First-principles data

## rhombohedral BiSb (space group R3m), +3% [0001] uniaxial strain
MACE-MPA-0 (machine-learned potential) results
remark: doubtful: it relaxed to a cell whose proportions differ from the given one's by over 8%
volume per atom: 35.2 Å³ per atom

## Sn5GeSi10 (space group P2), +1% biaxial strain in the (100) plane
DFT-LDA results
E_strained − E_unstrained: 1.808 meV per atom
mean biaxial stress (tension positive): 1.185 GPa

## orthorhombic Ba2YNi3O7 (space group Pmmm)
PBE+U results
volume per atom: 13.6 Å³ per atom

## tetragonal Cs2FBr (space group P4/mmm)
DFT (PBE) results
remark: without LO-TO splitting
maximum zone-center phonon frequency (no LO-TO splitting): 132 cm^-1

## tetragonal Sr2GaVO6 (space group P4/mmm)
PET-OMat-S (machine-learned potential) results
second-order elastic constant C44: 94.31 GPa
Poisson's ratio νH in the Hill approximation: 0.251
longitudinal acoustic velocity (polycrystalline average): 7.021 km/s
transverse acoustic velocity vT in polycrystalline form: 4.051 km/s
elastic Debye temperature θD: 584.9 K

## ZrTi3NbN5 (space group I4mm)
DFT (PBE) results
N(E) within ~0.2 eV of EF: 0.411 states/eV per atom

## trigonal In2GaP2As (space group P3m1)
DFT (PBE) results
remark: doubtful: so small a gap may close between the k-points
calculated band gap: 0.06 eV

## monoclinic TaW6 (space group C2/m), -3.6% (001) biaxial strain
DFT (PBEsol) results
E_strained − E_unstrained: 76.87 meV per atom
mean biaxial stress (tension positive): -22.01 GPa

## AlB2-type VB2 (space group P6/mmm), -3% (0001) biaxial strain
MACE-MPA-0 (machine-learned potential) results
remark: without LO-TO splitting
maximum zone-center phonon frequency (no LO-TO splitting): 1004 cm^-1

## SrCuSb (space group P63/mmc)
MACE-MPA-0 (machine-learned potential) results
minimum optical phonon frequency ω_min at the Γ point (imaginary modes negative): 65.20 cm^-1

## monoclinic CuGaW2O8 (space group P2), +0.5% (010) biaxial strain
PET-OMat-S+D3(BJ) (machine-learned potential) results
volume per atom: 11.1 Å³ per atom

## orthorhombic Re3C (space group Cmcm)
SCAN results
N(E) within ~0.2 eV of EF: 0.246 states/eV per atom

## monoclinic Ru2Pt (space group C2/c)
revPBE results
N(E) within ~0.2 eV of EF: 1.087 states/eV per atom

## K4ZnP2 (space group R-3m)
HSE06@PBE results
calculated band gap: 1.57 eV

## hexagonal TiNiSi (space group P-62m)
SevenNet-0 (machine-learned potential) results
formation energy from the elements: -0.86 eV per atom

## tetragonal SrSbSe2F (space group P4/nmm), +1.2% (001) biaxial strain
PBE+D3(BJ) results
strain component in the direction normal to (001): -1.077 %

## Mg3SeTe2 (space group P3m1)
DFT (PBEsol) results
remark: without LO-TO splitting
maximum zone-center phonon frequency (no LO-TO splitting): 312 cm^-1

## TaW2CuAl7 (space group Cm)
PET-OMAD-S (machine-learned potential) results
minimum optical phonon frequency ω_min at the Γ point (imaginary modes negative): 98.98 cm^-1

## cubic ordered AlSb0.75P0.25 (space group P-43m)
GW (G₀W₀@PBE) results
calculated min. direct gap: 1.423 eV

## tetragonal ordered Ru3Ge0.5Si0.5 (space group P4/mmm)
DFT (PBE) results
total magnetic moment per atom: 0.15 μB/atom

## trigonal In3GaAl2N6 (space group P3m1), +1.5% equibiaxial strain in (10-10), other strain components zero
DFT (PBEsol) results
E_strained − E_unstrained: 6.521 meV per atom
mean biaxial stress (tension positive): 5.364 GPa

## zinc-blende InN, -4.5% (001) biaxial strain
DFT (r2SCAN) results
volume per atom: 15.0 Å³ per atom
experimental value: unstrained InN (P63mc): volume = 15.39 Å³/atom (diffraction)

## rhombohedral HfZr2Ti2N5 (space group R-3m), -2.4% equibiaxial strain in (0001), other strain components zero
DFT (PBEsol) results
N(E) within ~0.2 eV of EF: 0.355 states/eV per atom
E_strained − E_unstrained: 26.45 meV per atom
mean biaxial stress (tension positive): -17.07 GPa

## zinc-blende ZnS (space group F-43m), +0.8% [001] uniaxial strain
PBE0@PBE results
calculated min. direct gap: 3.878 eV
experimental value: unstrained ZnS (sphalerite, F-43m): band gap = 3.6 eV (at Γ)

## Cr2WMoN4 (space group Pmm2), -1.5% biaxial strain in the (001) plane
DFT (r2SCAN) results
total magnetic moment per atom: 0.44 μB/atom

## trigonal RhNi2 (space group P-3m1)
DFT (PBEsol) results
total magnetic moment per atom: 0.62 μB/atom

## CdFeF5 (space group P21/c)
PBE+U results
formation energy from the elements: -2.58 eV per atom

## Sc2AlN3 (space group R3), on the lattice of Ga2AlN3
HSE03 results
calculated min. direct gap: 4.238 eV

## trigonal CuGaSSe (space group P3m1), +0.5% (11-20) biaxial strain
DFT (PBE) results
strain component in the direction normal to (11-20): -0.521 %

## TlSe-type In0.5Ga0.5Se (space group I4/mcm), -1.5% (100) biaxial strain
rVV10 results
volume per atom: 26.4 Å³ per atom

## cubic ordered InSe0.75S0.25 (space group Pm-3m), +1.5% [111] uniaxial strain
DFT-LDA results
minimum optical phonon frequency ω_min at the Γ point (imaginary modes negative): 35.54 cm^-1

## trigonal Sn5ZnO6 (space group P-3m1)
DFT (PBE) results
calculated band gap: 0.00 eV